DFT results

Mn3Fe4 (R3m) was studied in GGA-PBEsol (remark: not the ground state; doubtful), where its maximum local spin moment equals 0.826 μ_B.

Within HSE, a neutral hydrogen interstitial defect in RbBe2F5 (C2, no. 5) (32-atom supercell) (remark: doubtful) is found to have a maximum local spin moment of 0.823 μ_B.

Sr2MnO3Cl (100) (P4/nmm, no. 129) (3.9 Å slab) was studied in r²SCAN (remark: doubtful: the result may have an error that comes from the set-up or the analysis), where its maximum local spin moment equals 3.289 μ_B.

Within HISS, Co2Ni3Al2 (100) (C2/m, no. 12) (3.7 Å slab) (remark: doubtful: the cells may be in different spin or electronic states, so their differences needn't come from the stated change) is found to have a maximum local spin moment of 1.867 μ_B.

The (100) surface of NaFeF3 (Pnma) (8.5 Å film) was studied in HSE, where its maximum local spin moment equals 3.593 μ_B.

Within GGA-PBEsol, NaTl2MnCl6 (I4/m, no. 87) is found to have a maximum local spin moment of 3.518 μ_B.

Within rev-vdW-DF2, a neutral Ge vacancy (site 9 of 14) in SnGe14Si (R3m) (48-atom cell) is found to have a maximum local spin moment of 0.000 μ_B.

GdNbO4 (010) (P2/c, no. 13) (10.9 Å slab) was studied in r²SCAN, where its maximum local spin moment equals 6.928 μ_B.

Within HSEsol, La2ZnCrO6 (11-20) (R-3, no. 148) (8.3 Å slab) is found to have a maximum local spin moment of 1.747 μ_B.

Within r²SCAN, a bismuth dopant on a tellurium site in K3TeH (Pm-3m, no. 221) (sublattice concentration 1/8) (remark: doubtful: differences from other cells or methods may come from unequal k-meshes, smearings or other settings) is found to have a maximum local spin moment of 0.633 μ_B.

Within HSE, the (001) surface of CrAg8 (I4/mmm) (8.1 Å film) is found to have a maximum local spin moment of 4.411 μ_B.

Within mBEEF, elpasolite Cs2NaFeCl6 is found to have a maximum local spin moment of 4.042 μ_B. Experimentally, it has an ordered moment of 3.4 μB (for Fe, 1.5 K, neutron powder diffraction).